{"formula": "MnIr2Ga", "sg": "P4/mmm", "xc": "r2SCAN-L", "theoretical band gap [eV]": 0.0}
{"formula": "In4GaP3Sb2", "sg": "R3m", "case": "at 8 GPa", "xc": "HSE06", "theoretical band gap [eV]": 0.0}
{"formula": "ordered Ga0.75Al0.25N", "sg": "P-43m, cubic", "case": "ε_[001] = +1.6%, uniaxial", "xc": "GLLB-SC", "theoretical band gap [eV]": 3.7, "experimental value": "Ga0.75Al0.25N (alloy): optical gap = 4.2 eV (film, nanostructure, 10 K, approximate absorption edge, waveguide layer in GaN quantum dot heterostructure, photoluminescence excitation)"}
{"formula": "In5GaSe6", "sg": "Cm, monoclinic", "xc": "LDA", "theoretical band gap [eV]": 0.5}
{"formula": "Ge3Sn", "sg": "P-6m2", "xc": "HSE06", "theoretical band gap [eV]": 0.0}
{"formula": "Al4N3P", "sg": "P3m1, trigonal", "case": "under 6 GPa", "xc": "r2SCAN", "theoretical band gap [eV]": 0.0}
{"formula": "Na2BaS2", "sg": "P-3m1, trigonal", "xc": "HSE06", "theoretical band gap [eV]": 4.0}
{"formula": "spinel cadmium aluminum oxide", "sg": "Fd-3m, cubic", "xc": "DSH", "theoretical band gap [eV]": 6.0}
{"formula": "CoAg3C6As6", "sg": "P-31m, trigonal", "xc": "HSE06", "theoretical band gap [eV]": 1.9}
{"formula": "TiPd", "sg": "P4/nmm, tetragonal", "case": "lattice fixed to that of TiAg", "xc": "GAM", "theoretical band gap [eV]": 0.0}
{"formula": "CaZnOS", "sg": "P63mc", "case": "+0.75% uniaxial strain along [11-20]", "xc": "SCAN+rVV10", "theoretical band gap [eV]": 3.3, "experimental value": "unstrained CaZnOS (hexagonal, P63mc): band gap = 3.7 eV"}
{"formula": "BeZn4S4Te", "sg": "R3m", "case": "-2.4% uniaxial strain along [11-20]", "xc": "HISS", "theoretical band gap [eV]": 1.4}
{"formula": "Nb2CP2", "sg": "C2/m, monoclinic", "xc": "HSE06+D3(BJ)", "theoretical band gap [eV]": 0.0}
{"formula": "Pd5InAs", "sg": "P4/mmm, tetragonal", "xc": "rVV10", "theoretical band gap [eV]": 0.0}
{"formula": "Ba2SrW2O9", "sg": "R-3m, rhombohedral", "xc": "M06-SX", "theoretical band gap [eV]": 4.7}
{"formula": "KI2", "sg": "R-3m, rhombohedral", "xc": "r2SCAN", "theoretical band gap [eV]": 1.8}
{"formula": "LiScNiGe", "sg": "F-43m, cubic", "xc": "HSE06", "theoretical band gap [eV]": 0.9}
{"formula": "RbPbH2", "sg": "C2, monoclinic", "xc": "LDA", "theoretical band gap [eV]": 1.4}
{"formula": "CoNi2Al", "sg": "R-3m, rhombohedral", "xc": "PBEsol", "theoretical band gap [eV]": 0.0}
{"formula": "Au2CuAl3", "sg": "P-3m1, trigonal", "xc": "vdW-DF", "theoretical band gap [eV]": 0.0}
{"formula": "NaHTe", "sg": "P2_1/m, monoclinic", "xc": "HSE06", "theoretical band gap [eV]": 3.0}
{"formula": "Zr2TiPd2In3", "sg": "Amm2, orthorhombic", "xc": "HSE03", "theoretical band gap [eV]": 0.0}
{"formula": "GaAl2N3", "sg": "P4/nmm, tetragonal", "case": "-2.4% (110) biaxial strain", "xc": "DD-RSH-CAM", "theoretical band gap [eV]": 4.4, "experimental value": "GaAl2N3 (alloy, P63mc): band gap = 4.87 eV (film, optical transmittance and reflectance)"}
{"formula": "Sc2InN3", "sg": "I4/mmm, tetragonal", "case": "under 10 GPa", "xc": "revPBE0", "theoretical band gap [eV]": 2.3}